r²SCAN run on NdAlO₃ in R-3c finished: heat of formation = -3.60 eV atom⁻¹; vs experimental value: formation enthalpy -1794.1 kJ/mol (perovskite, 298 K)
HSE06 run on ZnInAlO4 in Cmcm (remark: without LO-TO splitting) finished: highest Γ-point phonon frequency = 792 cm⁻¹
HSEsol run on Pb₇HgAl₁₆Se₁₆S₁₆ in P2 finished: magnetization M = 0.00 μ_B/atom
r²SCAN run on Ti₂V₂Mn₃Co in R-3m finished: heat of formation = -0.21 eV atom⁻¹
HSE06 run on Ca₂PbY₂O₄(BO₃)₂ in P2₁/c finished: theoretical band gap E_g = 3.83 eV
r²SCAN run on KSrRh4As4 in Cmmm finished: theoretical band gap E_g = 0.00 eV
an estimate of Ce³⁺'s light (PBEsol ΔSCF and a learned potential's force constants, scaled to measurement) run on Cs₂RbLuH₆ in Fm-3m finished: estimated Ce³⁺ 5d–4f photoluminescence (PL) energy = 1.99 eV
HSE06 run on NaAg₂Y₃F₁₂ in P3 finished: theoretical band gap E_g = 5.21 eV